Computed values

HSE06 gives a substitutional S impurity at the Se site (site 4 of 5) in ordered CdSe0.875Te0.125 (Pm, #6) (1 of 14 replaced) a theoretical largest eigenvalue gap in the neighborhood of the Fermi level of 1.522 eV and a theoretical occupied-unoccupied gap of 1.522 eV.
HSE06 predicts that a substitutional Sr impurity at the Mg site (3-fold site) in hexagonal magnesium boron nitride (1 of 24 replaced) has a theoretical largest eigenvalue gap in the neighborhood of the Fermi level of 1.345 eV and a theoretical occupied-unoccupied gap of 1.345 eV.
HSE06 predicts that a substitutional W impurity at the Mo site in scheelite-type calcium molybdate (I41/a, #88) (1 of 8 replaced) has a theoretical largest eigenvalue gap in the neighborhood of the Fermi level of 4.918 eV and a theoretical occupied-unoccupied gap of 4.918 eV. In experiments on undoped CaMoO4 (tetragonal scheelite, I41/a), the band gap is 4.5 eV (single crystal, optical absorption).
HISS predicts that a neutral missing Se atom (next to 1 Ga and 3 Rh) in a sheet of RhGaSe3 (calculated in a cell of 20 atoms) has a theoretical largest eigenvalue gap in the neighborhood of the Fermi level of 1.359 eV and a theoretical occupied-unoccupied gap of 1.359 eV.
HSEsol predicts that a neutral missing S atom (site 4 of 4) in a sheet of W2MoS4Te2 (calculated in a cell of 27 atoms) has a theoretical largest eigenvalue gap in the neighborhood of the Fermi level of 1.060 eV and a theoretical occupied-unoccupied gap of 1.060 eV.
r2SCAN gives a substitutional Se impurity at the O site (site 4 of 4) in BaH2O7Cl2 (C2/c, #15) (1 of 14 replaced) a theoretical largest eigenvalue gap in the neighborhood of the Fermi level of 2.847 eV and a theoretical occupied-unoccupied gap of 2.847 eV.
HSE06 predicts that a substitutional Mn impurity at the B site in chalcopyrite CuBSe2 (I-42d, #122) (1 of 10 replaced) has a theoretical largest eigenvalue gap in the neighborhood of the Fermi level of 2.084 eV, a theoretical occupied-unoccupied gap of 0.000 eV, a total spin magnetic moment of the cell of 4 μB and a maximum atom-resolved spin moment of 4.283 μB.
HSE06 gives a substitutional vanadium impurity at the Ti site in a sheet of titanium dichloride (TiCl2) (1 of 12 replaced) (remark: doubtful) a theoretical largest eigenvalue gap in the neighborhood of the Fermi level of 0.568 eV and a theoretical occupied-unoccupied gap of 0.568 eV.
r2SCAN gives Se substituting for V in CaV2O6 (C2/m) (1 in 6) a theoretical largest eigenvalue gap in the neighborhood of the Fermi level of 1.393 eV and a theoretical occupied-unoccupied gap of 0.637 eV.
GW (G₀W₀@r²SCAN) gives InGa7Te2Se6 (P1, #1) a theoretical largest eigenvalue gap in the neighborhood of the Fermi level of 1.205 eV and a theoretical occupied-unoccupied gap of 1.205 eV.
evGW0@PBEsol predicts that CaZrGeO5 (P-1, #2) has a theoretical largest eigenvalue gap in the neighborhood of the Fermi level of 6.221 eV and a theoretical occupied-unoccupied gap of 6.221 eV.
PBEsol+SOC gives Al2Te2ClBr (Cm) a theoretical largest eigenvalue gap in the neighborhood of the Fermi level of 1.908 eV and a theoretical occupied-unoccupied gap of 1.908 eV.
LDA predicts that a substitutional Sb impurity at the Pb site (site 2 of 3) in ordered PbS0.75Te0.25 (Cm, #8) (x_Sb = 25%) has a theoretical largest eigenvalue gap in the neighborhood of the Fermi level of 0.246 eV and a theoretical occupied-unoccupied gap of 0.000 eV.
HSE06 gives In2GaSb3 (P21, #4) a theoretical largest eigenvalue gap in the neighborhood of the Fermi level of 0.328 eV and a theoretical occupied-unoccupied gap of 0.328 eV.
HSE06 gives a substitutional Ta impurity at the Po site in Cs2PoI6 (Fm-3m, #225) (1 of 4 replaced) (remark: doubtful: the k-points may have missed a band edge, or a crossing of bands) a theoretical largest eigenvalue gap in the neighborhood of the Fermi level of 1.392 eV and a theoretical occupied-unoccupied gap of 1.392 eV.
PBEsol+D3(BJ) predicts that a substitutional As impurity at the P site (site 3 of 3) in Al4NP3 (R3m, #160) (1 of 12 replaced) has a theoretical largest eigenvalue gap in the neighborhood of the Fermi level of 0.269 eV and a theoretical occupied-unoccupied gap of 0.269 eV.
HSE06 predicts that a substitutional P impurity at the Se site in MgCd2SeTe2 (C2, #5) (1 of 4 replaced) has a theoretical largest eigenvalue gap in the neighborhood of the Fermi level of 1.283 eV and a theoretical occupied-unoccupied gap of 0.000 eV.
HSE06 gives a substitutional Cr impurity at the Pt site in HfZrPtSe6 (Cm, #8) (x_Cr = 16.7%) (remark: doubtful: the cells may differ in a second way, such as a distortion that only some of them made, so their differences needn't come from the stated change) a theoretical largest eigenvalue gap in the neighborhood of the Fermi level of 0.867 eV.
r²SCAN+D3(BJ)-ATM gives a neutral O interstitial in MgCd6ZnSe8 (I-4m2) (32-atom cell) a theoretical largest eigenvalue gap in the neighborhood of the Fermi level of 1.216 eV and a theoretical occupied-unoccupied gap of 1.216 eV.
PBEsol gives P substituting for S (site 1 of 2) in Cd5S3Se2 (Cm) (1 in 9) a theoretical largest eigenvalue gap in the neighborhood of the Fermi level of 0.608 eV and a theoretical occupied-unoccupied gap of 0.000 eV.
HSE06 predicts that a substitutional Se impurity at the Br site (next to 1 Ca and 2 Pb) in a sheet of Ca2PbBr6 (1 of 18 replaced) has a theoretical largest eigenvalue gap in the neighborhood of the Fermi level of 3.049 eV, a theoretical occupied-unoccupied gap of 0.812 eV, a total spin magnetic moment of the cell of 1 μB and a maximum atom-resolved spin moment of 0.556 μB.
BEEF-vdW gives a neutral Ge-on-Si antisite (next to 2 C) in Si4C3Ge (Pmc21) (32-atom cell) a theoretical largest eigenvalue gap in the neighborhood of the Fermi level of 0.606 eV and a theoretical occupied-unoccupied gap of 0.606 eV.
HSE06 predicts that a substitutional S impurity at the Si site in C40 chromium disilicide (P6222, #180) (1 of 18 replaced) has a theoretical largest eigenvalue gap in the neighborhood of the Fermi level of 0.649 eV. Experiment gives undoped CrSi2 (hexagonal C40, P6222) a band gap of 0.4 eV (quoted from earlier experiments).
DSH gives a neutral H interstitial in SrTeO4 (I41/a) (24-atom cell) (remark: doubtful) a theoretical largest eigenvalue gap in the neighborhood of the Fermi level of 2.975 eV.